First-principles data

Compound & Space group & Functional & Remark & Result & experimental value \\
\hline
face-centered cubic Hf & - & GGA-PBEsol & - & single-crystal elastic constant C44 66.35 GPa & - \\
CdCoO₂ & P4/mmm, No. 123 & PET-OMat-S (machine-learned potential) & not the ground state & single-crystal elastic constant C44 52.46 GPa; isotropic Poisson ratio (VRH) 0.343; longitudinal wave velocity of the polycrystalline aggregate 5.467 km/s; transverse wave speed c_T in a polycrystalline solid 2.673 km/s; θ_D from elastic constants 390.2 K & - \\
GaSr₂VO₆ & P4/mmm, No. 123 & PET-MAD-S 1.6 (machine-learned potential) & - & single-crystal elastic constant C44 116.0 GPa; isotropic Poisson ratio (VRH) 0.239; longitudinal wave velocity of the polycrystalline aggregate 7.469 km/s; transverse wave speed c_T in a polycrystalline solid 4.376 km/s; θ_D from elastic constants 640.1 K & - \\
Be₂Zn₃S₃Se₂ & R3m, No. 160 & MACE-MPA-0+D3(BJ) (machine-learned potential) & - & single-crystal elastic constant C44 29.14 GPa & - \\
InGaS₂ & P3m1, No. 156 & PET-OMat-S+D3(BJ) (machine-learned potential) & - & single-crystal elastic constant C44 11.06 GPa; isotropic Poisson ratio (VRH) 0.247 & - \\
B2 ScCu & - & DFT-LDA & - & single-crystal elastic constant C44 55.54 GPa; isotropic Poisson ratio (VRH) 0.320; longitudinal wave velocity of the polycrystalline aggregate 5.423 km/s; transverse wave speed c_T in a polycrystalline solid 2.789 km/s; θ_D from elastic constants 369.4 K & - \\
2H-GaSb & - & GGA-PBEsol & - & single-crystal elastic constant C44 24.23 GPa; isotropic Poisson ratio (VRH) 0.253; Vickers hardness predicted by an empirical model 4.535 GPa; longitudinal wave velocity of the polycrystalline aggregate 4.036 km/s; transverse wave speed c_T in a polycrystalline solid 2.322 km/s; θ_D from elastic constants 251.2 K & GaSb (F-43m): longitudinal speed of sound 4.3 km/s, transverse speed of sound 2.52 km/s, Debye temperature 265 K; GaSb (zincblende, F-43m): Poisson's ratio 0.31, Knoop hardness 448 kgf/mm² (300 K) \\
TaV4Si3 & I4/mcm & PET-OMAD-S (machine-learned potential) & - & single-crystal elastic constant C44 79.16 GPa; isotropic Poisson ratio (VRH) 0.265; longitudinal wave velocity of the polycrystalline aggregate 6.745 km/s; transverse wave speed c_T in a polycrystalline solid 3.817 km/s; θ_D from elastic constants 531.4 K & - \\
V₂WNb₂C₅ & R-3m, No. 166 & PET-OMAD-S (machine-learned potential) & - & single-crystal elastic constant C44 182.8 GPa; isotropic Poisson ratio (VRH) 0.283; longitudinal wave velocity of the polycrystalline aggregate 7.517 km/s; transverse wave speed c_T in a polycrystalline solid 4.136 km/s; θ_D from elastic constants 637.7 K & - \\
Pb₃SnTi₂O₉ & P4mm, No. 99 & SevenNet-l3i5 (machine-learned potential) & - & single-crystal elastic constant C44 4.33 GPa & - \\
Sn₃SSeTe & P3m1, No. 156 & SevenNet-l3i5 (machine-learned potential) & - & single-crystal elastic constant C44 14.67 GPa; isotropic Poisson ratio (VRH) 0.325; longitudinal wave velocity of the polycrystalline aggregate 3.009 km/s; transverse wave speed c_T in a polycrystalline solid 1.532 km/s; θ_D from elastic constants 167.1 K & - \\
WZ InAs & - & r²SCAN & - & single-crystal elastic constant C44 23.20 GPa & - \\
In2FBr & P4/mmm & PET-MAD-S 1.6 (machine-learned potential) & - & single-crystal elastic constant C44 0.61 GPa & - \\
Cs₂LiBiI₆ & P4/mmm, No. 123 & PET-OMat-S (machine-learned potential) & - & single-crystal elastic constant C44 1.93 GPa & - \\
Al₄NP₂As & R3m, No. 160 & GFN1-xTB (tight binding) & - & single-crystal elastic constant C44 25.93 GPa & - \\
Sc₅AlN₆ & P31m, No. 157 & PET-OMat-S (machine-learned potential) & - & single-crystal elastic constant C44 124.7 GPa; isotropic Poisson ratio (VRH) 0.302; longitudinal wave velocity of the polycrystalline aggregate 8.464 km/s; transverse wave speed c_T in a polycrystalline solid 4.511 km/s; θ_D from elastic constants 637.2 K & - \\
La₂TaNbN₄ & P-6m2, No. 187 & PET-OMat-S (machine-learned potential) & - & single-crystal elastic constant C44 120.7 GPa & - \\
CoPt3Ni2Si3 & P3m1 & MACE-MPA-0 (machine-learned potential) & - & single-crystal elastic constant C44 5.85 GPa; isotropic Poisson ratio (VRH) 0.444 & - \\
Pb₃SiSe & P3m1, No. 156 & PET-OMat-S (machine-learned potential) & - & single-crystal elastic constant C44 7.18 GPa & - \\
Au2BiGaO4 & P-3m1 & MACE-MPA-0 (machine-learned potential) & - & single-crystal elastic constant C44 22.93 GPa; isotropic Poisson ratio (VRH) 0.409; longitudinal wave velocity of the polycrystalline aggregate 3.514 km/s; transverse wave speed c_T in a polycrystalline solid 1.378 km/s; θ_D from elastic constants 186.5 K & - \\
TiCu & P-6m2, No. 187 & EAM (force field) & doubtful: it relaxed to a cell whose proportions differ from the given one's by over 8% & single-crystal elastic constant C44 37.03 GPa; isotropic Poisson ratio (VRH) 0.345; longitudinal wave velocity of the polycrystalline aggregate 4.795 km/s; transverse wave speed c_T in a polycrystalline solid 2.334 km/s; θ_D from elastic constants 316.1 K & Cu0.5Ti0.5 (alloy, amorphous): Debye temperature 326 K (calorimetric, melt-spun ribbon, from low-temperature T^3 term, pulse calorimetry); TiCu (amorphous): Poisson's ratio 0.36 (293 K) \\
alpha-Mg3Bi2 & P-3m1 & GGA-PBEsol & - & single-crystal elastic constant C44 14.48 GPa; isotropic Poisson ratio (VRH) 0.325; longitudinal wave velocity of the polycrystalline aggregate 3.224 km/s; transverse wave speed c_T in a polycrystalline solid 1.641 km/s; θ_D from elastic constants 181.2 K & longitudinal speed of sound 3.12 km/s (polycrystal, resonant ultrasound spectroscopy), transverse speed of sound 1.52 km/s, Debye temperature 175 K (single crystal, calorimetric, T^3 term of low-temperature heat capacity) \\
Hf₄TaN₅ & I4/mmm, No. 139 & PET-MAD-S 1.6 (machine-learned potential) & - & single-crystal elastic constant C44 62.25 GPa; isotropic Poisson ratio (VRH) 0.300; longitudinal wave velocity of the polycrystalline aggregate 5.243 km/s; transverse wave speed c_T in a polycrystalline solid 2.800 km/s; θ_D from elastic constants 413.3 K & - \\
TiWCo₆ & P4/mmm, No. 123 & EAM (force field) & - & single-crystal elastic constant C44 104.0 GPa & - \\